{"compound": "hexagonal Ca₅Sb₃(0001) surface", "space_group": "P6₃/mcm, #193", "method": "r²SCAN+rVV10", "surface energy [J/m²]": 0.64}
{"compound": "tetragonal Mn₄NbSi₂", "space_group": "P4₂/mnm, #136", "method": "r²SCAN", "shear modulus [GPa]": 77, "Young's modulus [GPa]": 193}
{"compound": "monoclinic manganese(II) thiocyanate", "space_group": "C2/m, #12", "method": "r²SCAN+rVV10", "net moment [μB per atom]": 0.00}
{"compound": "Ca2MnVO4", "space_group": "P2/m", "method": "r²SCAN+U", "net moment [μB per atom]": 0.00}
{"compound": "MgNi5As4", "space_group": "Amm2", "method": "r²SCAN+rVV10", "density [g/cm³]": 7.18, "energy above competing phases [meV/atom]": 104, "cohesive energy [eV/atom]": 4.15, "states at Fermi level [per eV per atom]": 0.47}
{"compound": "BiScSe3", "space_group": "P21/m", "method": "r²SCAN+rVV10", "volume [Å³ per atom]": 26.8}
{"compound": "orthorhombic calcium selenate", "space_group": "Imma, #74", "method": "r²SCAN", "shear modulus [GPa]": 23, "Young's modulus [GPa]": 60}
{"compound": "YFe2CAs", "space_group": "Cmcm", "system": "double counting: fixed, bands: pbesol, kelvin: 600", "method": "PBEsol+DMFT at 600 K with a fixed double counting", "magnetic ions' share of the states at the poorer edge of the gap by DMFT, taken as 0 if there is no gap or a wide band sets it [%]": 0.00}
{"compound": "HfRuTaO7", "space_group": "P21/c", "method": "r²SCAN+rVV10", "net moment [μB per atom]": 0.00}
{"compound": "orthorhombic Hf₂CdSrO₆", "space_group": "Cmcm, #63", "method": "HSE06", "computed band gap [eV]": 4.71}
{"compound": "B1 lithium chloride", "method": "r²SCAN+rVV10", "computed band gap [eV]": 7.33, "expt.": "band gap 9.5 eV (rock-salt, approximate)"}
{"compound": "CoIr2S5", "space_group": "P21/m", "method": "r²SCAN+rVV10", "volume [Å³ per atom]": 16.3}
{"compound": "monoclinic ZrNSe", "space_group": "P2₁/m, #11", "method": "r²SCAN+rVV10", "bulk modulus [GPa]": 43}
{"compound": "CrNb2Se4", "space_group": "P-3m1", "method": "r²SCAN+rVV10", "volume [Å³ per atom]": 19.6, "expt.": "CrNb2Se4 (C2/m): volume 19.17 Å³/atom (diffraction)"}
{"compound": "monoclinic iron(II,III) oxide", "space_group": "P2₁/m, #11", "method": "r²SCAN+U", "largest atomic moment [μB]": 3.91, "magnetisation [T]": 0.00, "lead of parallel spins over the best other order [meV per magnetic atom]": -160, "expt.": "Fe3O4 (Fd-3m): ordered moment 3.82 μB (for Fe, A site, polarized neutron diffraction); Fe3O4 (inverse spinel, Fd-3m): saturation magnetisation 0.603 T (saturation)"}
{"compound": "hexagonal MnCuLu₂O₅", "space_group": "P-6m2, #187", "method": "r²SCAN+U", "largest atomic moment [μB]": 3.26, "magnetisation [T]": 0.00, "lead of parallel spins over the best other order [meV per magnetic atom]": -15}